formula, symmetry, method, heat of formation [eV per atom], measured
yttrium telluride YTe, "P4/nmm, no. 129", r2SCAN+rVV10, -1.55, -
hafnium zirconium selenide HfZr2Se6, "P-3m1, no. 164", r2SCAN+rVV10, -1.56, -
Rb2Pt2Cd intermetallic, "R-3m, no. 166", r2SCAN+rVV10, -0.16, -
rubidium cerium uranium telluride Rb4CeU3Te8, "R-3m, no. 166", r2SCAN+rVV10, -1.35, -
Ti2AsN, R3m, r2SCAN, -1.39, -
hexagonal YPO4, "P6_222, no. 180", r2SCAN, -3.25, -
α-C2H2O4, -, r2SCAN+rVV10, -1.08, "formation enthalpy = -829 kJ/mol (powder, 298.15 K, solution calorimetry)"
strontium mercury phosphide Sr3Hg2P4, "C2/m, no. 12", r2SCAN+rVV10, -0.87, -
Sc4RhZn2Al intermetallic, "R-3m, no. 166", r2SCAN, -0.59, -
yttrium scandium magnesium carbide Y2ScMgC, "P4/mmm, no. 123", r2SCAN, -0.33, -
VWIr2, Cmmm, r2SCAN, -0.42, -
Ba12InGa5 intermetallic, "C2/m, no. 12", r2SCAN, -0.32, -
OsBr5Cl, "P-1, no. 2", r2SCAN+rVV10, -0.19, -
ordered Ta0.75Nb0.25Mo, "P4/mmm, no. 123", r2SCAN, -0.18, -
FeRh8 intermetallic, "I4/mmm, no. 139", r2SCAN, -0.02, -
calcium bismuth tantalum oxide Ca2BiTaO6, "R-3, no. 148", r2SCAN, -2.75, -